[HLE17] In₄GaP₅ [I4̄]: hole mass (harmonic mean over directions) = 0.190 m_e
[HSE06 hybrid DFT] Ag₇Sn [Fm3̄m], (111) plane strained biaxially by +0.5% (remark: without LO-TO splitting): highest zone-center phonon frequency = 157 cm-1
[r²SCAN+D3(BJ)] GaBiCl₆ [P312]: calculated band gap = 3.73 eV
[DFT-LDA] BaAlInO4 [P63] (remark: doubtful: it includes the strain energy of another functional's geometry): formation energy = -2.71 eV/atom
[r²SCAN+D3(BJ)] InS [R3̄m], -3% biaxial (0001) strain at constant perpendicular cell length: mean distance to the nearest neighbour = 2.493 Å, shortest distance from In to its first shell of neighbours = 2.493 Å, longest distance from In to its first shell of neighbours = 2.773 Å
[HSE06 hybrid DFT] LiGaSTe [Cc]: calculated smallest direct gap = 3.035 eV, shear modulus (Hill average) = 18.91 GPa, Young's modulus (Hill average) = 48.51 GPa, Poisson's ratio (Hill average) = 0.282, longitudinal speed of sound in a polycrystal = 3.957 km/s, transverse speed of sound in a polycrystal = 2.179 km/s
[r2SCAN meta-GGA] fluorite-type CoSi₂, +6.75% [110]/[001] shear strain: mean distance to the nearest neighbour = 2.273 Å, shortest distance from Si to its first shell of neighbours = 2.273 Å, longest distance from Si to its first shell of neighbours = 2.330 Å
[GGA-PBEsol] RbMgAgTe₂ [I4̄m2]: lowest optical phonon at the zone centre (negative if imaginary) = 47.86 cm⁻¹, mean electronic relative permittivity = 6.357, mean lattice thermal conductivity at 300 K = 0.634 W/(m K), lattice thermal conductivity across the c axis at 300 K = 0.777 W/(m K), lattice thermal conductivity along the c axis at 300 K = 0.347 W/(m K), mean lattice thermal conductivity at 300 K with a single isotope of each element = 0.645 W/(m K)
[PBEsol+D3(BJ)] CdZn₅S₄Se₂ [P3m1], +3.38% [112̄0]/[11̄00] shear strain: calculated band gap = 0.61 eV
[DD-r²SCANH+SOC] InGa₃Te₂Se₂ [R3m], (0001) plane strained biaxially by +0.5%: calculated smallest direct gap = 0.940 eV
[r2SCAN meta-GGA] RbWF₆ [R3̄]: density = 4.984 g/cm³, mean distance to the nearest neighbour = 2.029 Å, lattice constant a = 7.598 Å, lattice constant c = 7.664 Å, mean distance from the W site to its 6 nearest neighbours = 1.898 Å; vs measured: a = 7.72 Å (powder X-ray diffraction)
[GGA-PBEsol] CsZn₄P₃ [R3̄m]: calculated band gap = 0.17 eV
[mTASK] Na3YP2O8 [C2/m] (remark: doubtful): hole mass (harmonic mean over directions) = 4.693 m_e
[GGA-PBEsol] LaNbO4 [I41/a], +3% uniaxial strain along [001], other dimensions held: energy relative to the unstrained cell = 5.955 meV/atom, uniaxial stress, positive in tension = 4.485 GPa
[AM05+U] NiZrF₆ [Fm3̄m]: largest spin moment on one atom = 1.854 μB
[r²SCAN+rVV10] VMo₂CrO₆ [R3], 6 GPa: calculated band gap = 0.00 eV